## WMoS3Se in P3m1, As substituting for Se, 1 in 4
HSEsol results
theoretical widest gap near the Fermi level: 1.010 eV
theoretical gap between filled and empty levels: 0.000 eV

## CeB2C2 in P4/mbm
LAK results
magnetic moment: 0.2 μB/atom

## BaPb3 in R-3m, (0001) surface, 14.2 Å film
PBE+D3(BJ) results
work function: 3.2 eV

## spinel cadmium chromium sulfide
AM05 results
largest spin moment on one atom: 3.083 μB
lab value: ordered moment = 3 μB (normal cubic spinel, single crystal, for Cr, 2 K, SQUID magnetometry)

## rhombohedral barium titanate, neutral missing titanium atom, supercell of 35 atoms
PBEsol+U results
largest spin moment on one atom: 0.235 μB

## B2 CoFe in Pm-3m, (110) surface, 6.0 Å film
DFT-PBE results
magnetic moment: 2.3 μB/atom

## AgAl3 in C2/m, (001)-oriented surface, 9.6 Å thick
DFT-PBE results
work function: 3.9 eV

## Ga in Cmce
DFT-PBE results
volume: 21 Å³/atom
lab value: volume = 19.47 Å³/atom (diffraction)